First-principles data

La2InGaO6 (P21/c) / r²SCAN / atomic volume 13.0 Å³ per atom
ZnSiO3 (R-3c) / HSE06 / atomic volume 8.3 Å³ per atom [measured: ZnSiO3 (C2/c): volume 11.05 Å³/atom (diffraction)]